First-principles data

At the PBE0@PBE level, a (110) film of SrCa2F6 (about 10 Å thick ({111} on the underlying cubic axes), with H for the outermost F) shows an IP of 7.0 eV.

According to PET-OMat-S (machine-learned potential), A15 Nb₃Ir has a heat of formation of -0.4 eV atom⁻¹.

At the SCAN level, a Ga dopant on a Sn site (site 2 of 3) in orthorhombic Sn₃GeO₈ (space group Pmmm) (1 in every 6 substituted) shows a calculated largest energy gap near the Fermi level of 1.258 eV and a calculated energy gap between occupied and unoccupied states of 0.000 eV.

According to PBE+rVV10L, monoclinic Cd₅HgS₃Te₂Se (space group Pm) (remark: doubtful: it includes the strain energy of another functional's geometry) has a ΔH_mix relative to Cd₅HgS₃Te₃ (Pm) and Cd₅HgS₃Se₃ (Pm) of 2.311 meV/atom.

According to PBE, a film with its surfaces parallel to the (110) planes of NiZn (thickness ~8 Å, Hg replacing the outermost Zn atoms) has an electronic density of states near the Fermi level (within about 0.2 eV) of 0.584 states/eV per atom.

At the PBEsol level, a sheet of BN shows an IP of 6.0 eV.

At the r²SCAN level, monoclinic TiMoN₂ (space group C2/m) shows an electronic density of states near the Fermi level (within about 0.4 eV) of 0.347 states/eV per atom.

According to PBEsol, rhombohedral Hf₃Zr₂N₅ (space group R-3m) has a cell length a of 3.192 Å and a cell length c of 39.18 Å.

At the PBE level, an O dopant on a N site in rhombohedral Sr₂NBr (space group R-3m) (1 in every 7 substituted) shows an energy of substitution of -2.8 eV.

According to PBE, the (010) facet of orthorhombic YSc₂In₂N₅ (space group Immm) (film thickness 9.3 Å) has an IP of 3.6 eV.

At the PBEsol level, the (0001) facet of hcp Cd (film thickness 10.6 Å) shows an E_surf of 0.4 J/m². Experimentally, Cd (phase not stated) has a mean surface energy of 0.67 J/m² (573 K).

At the PET-OMAD-S (machine-learned potential) level, gamma-TiCu shows a heat of formation of -0.2 eV atom⁻¹. When it is measured, the formation enthalpy is -22.2 kJ/mol, or -0.115 eV/atom (powder, calorimetry).

According to LDA, the (11-20) facet of monoclinic Ga₂Al₃As₅ (space group Cm) (film thickness 6.0 Å) has a conduction band minimum below the vacuum level of 5.0 eV.

According to PET-OMat-S (machine-learned potential), the (010) facet of orthorhombic Mg₃Se₂S (space group Cmc2₁) (film thickness 10.8 Å) has an E_surf of 0.4 J/m².

At the PBE level, a neutral vacant Si site (next to 4 Co) in trigonal V₃Co₂NiSi₃ (space group P3m1) (periodic cell with 36 atoms) shows an average outward relaxation of the first-neighbor shell around the defect of -0.185 Å and a maximum displacement of a host atom from its unrelaxed position of 0.668 Å.

According to r²SCAN, a film with its surfaces parallel to the (100) planes of VReSi₄ (thickness ≈ 8 Å, indexed as {001} in the underlying tetragonal cell, Sn substituted for the outermost Si) has a calculated energy band gap of 0.0 eV.